Measurements on FeAu (P4/mmm) find an ordered moment of 2.5 μB (film, for Fe). With mBEEF, we obtain for L10 FeAu a density of electronic states g(E) within roughly 0.2 eV on either side of the Fermi level of 0.553 states/eV per atom, an average Fermi velocity of 4.890 10⁵ m/s, a spin polarization near the Fermi level of -57.85 % and a largest atomic spin magnetic moment of 3.146 Bohr magnetons. Calculations on Rh₄AuMg₃ (space group P4/mmm, #123) with PBEsol yield a density of electronic states g(E) within roughly 0.2 eV on either side of the Fermi level of 1.023 states/eV per atom. Calculations on CoPt₇ (space group Fm3̄m, #225) (+1% equibiaxial strain in (001)) with r²SCAN (remark: doubtful) yield a density of electronic states g(E) within roughly 0.2 eV on either side of the Fermi level of 0.974 states/eV per atom. Calculations on CaYSe₂ (space group R3̄m, #166) (+4.5% equibiaxial strain in (0001)) with LDA yield a density of electronic states g(E) within roughly 0.2 eV on either side of the Fermi level of 0.411 states/eV per atom, an average Fermi velocity of 5.817 10⁵ m/s, an energy difference ΔE with respect to the unstrained lattice of 30.71 meV atom⁻¹ and a half-trace of the in-plane stress tensor (compression negative) of 4.547 GPa. Calculations on Ag₂CuIn₂ (space group C2/m, #12) (-1.5% equibiaxial strain in (010)) with WC yield a density of electronic states g(E) within roughly 0.2 eV on either side of the Fermi level of 0.288 states/eV per atom. With HSE06, we obtain for CuAlOTe (space group P4/nmm) a density of electronic states g(E) within roughly 0.2 eV on either side of the Fermi level of 0.238 states/eV per atom. With PBEsol, we obtain for PrVOSe₂ (space group C2/m, #12) ((001) plane strained biaxially by -1.5%, remaining dimensions unchanged) a density of electronic states g(E) within roughly 0.2 eV on either side of the Fermi level of 1.754 states/eV per atom, a spin polarization near the Fermi level of 97.23 %, a largest atomic spin magnetic moment of 1.881 Bohr magnetons, an energy difference ΔE with respect to the unstrained lattice of 6.503 meV atom⁻¹ and a half-trace of the in-plane stress tensor (compression negative) of -3.834 GPa. Calculations on NbW2Co4 (space group I4mm) (on the lattice of NbW2Mo4) with WC yield a density of electronic states g(E) within roughly 0.2 eV on either side of the Fermi level of 1.804 states/eV per atom, a spin polarization near the Fermi level of -34.61 % and a largest atomic spin magnetic moment of 1.898 Bohr magnetons.